Computed values

* Ge1 La2 Mg1 O6 (space group R-3), +1% [11-20] uniaxial strain: r2SCAN meta-GGA (remark: without LO-TO splitting) ω_max(Γ) 719 cm^-1
* Cu1 Fe2 Ni3 (space group P4/mmm): DFT (PBEsol) lattice constant a 2.481 angstrom, c-axis length 10.50 angstrom, calculated density 9.030 g/cc, average nearest-neighbour interatomic distance 2.465 angstrom
* magnesium sulphide (space group P42/mnm), -2% equibiaxial strain in (110): PET-MAD-S 1.6+D3(BJ) (machine-learned potential) lattice thermal conductivity (κ_xx + κ_yy + κ_zz)/3 at 300 K 14.76 W/(m K), κ_L (⊥ c, 300 K) 13.33 W/(m K), lattice thermal conductivity in the c direction at 300 K 17.62 W/(m K), mean phonon thermal conductivity κ_ph at 300 K, excluding phonon-isotope scattering 15.12 W/(m K)
* Be2 Bi1 Sb3 Si2 (space group C2): r2SCAN meta-GGA calculated band gap 0.57 eV
* S7 Se1 Ta2 W2 (space group P3m1): rVV10 elastic constant C33 58.78 GPa, elastic constant C44 9.45 GPa, VRH Poisson's ratio 0.271
* NO2 (space group Im-3), at 1 GPa: rVV10 atomic volume 12.1 Å³/atom; vs measured: NO2 (Im-3) at ambient pressure: volume 12.94 Å³/atom (100 K, diffraction)
* rutile SnO2 (space group P42/mnm), -3% uniaxial strain along [110]: r2SCAN meta-GGA lattice constant a 4.687 angstrom, c-axis length 3.249 angstrom, calculated density 7.016 g/cc, average nearest-neighbour interatomic distance 2.030 angstrom, shortest Sn–neighbor distance in the first coordination shell 2.006 angstrom, longest Sn–X distance (X = first-shell neighbor) 2.084 angstrom; vs measured: unstrained SnO2 (cassiterite, P42/mnm): density 6.95 g/cm³ (single crystal); unstrained SnO2 (tetragonal, P42/mnm): a = 4.737, c = 3.186 Å
* Hf1 Li1 N1 O1 (space group P-6m2): DFT (PBEsol) atomic volume 11.8 Å³/atom
* B1 Ba1 O3 Rb1 (space group C2/m): r2SCAN meta-GGA calculated density 4.717 g/cc, average nearest-neighbour interatomic distance 1.824 angstrom, lattice constant a 9.940 angstrom, lattice parameter b 6.027 angstrom, c-axis length 6.797 angstrom, β (conventional cell) 103.1 deg
* WC-type zirconium monotelluride, +0.8% equibiaxial strain in (10-10): DFT-LDA (remark: without LO-TO splitting) ω_max(Γ) 209 cm^-1
* Cu1 Gd3 O6 (space group P-1): DFT (PBEsol) average electron effective mass 2.46 m_0
* Nb2CSi (space group Pmm2), on the lattice of W2CSi: r2SCAN meta-GGA density of states N(E) averaged over approximately E_F ± 0.2 eV 0.630 states/eV per atom, mean carrier speed at the Fermi energy 3.148 10⁵ m/s, Drude ħω_p (rms average over x, y and z) 4.232 eV, ρ × λ (directional average) 11.88 10⁻¹⁶ Ω m²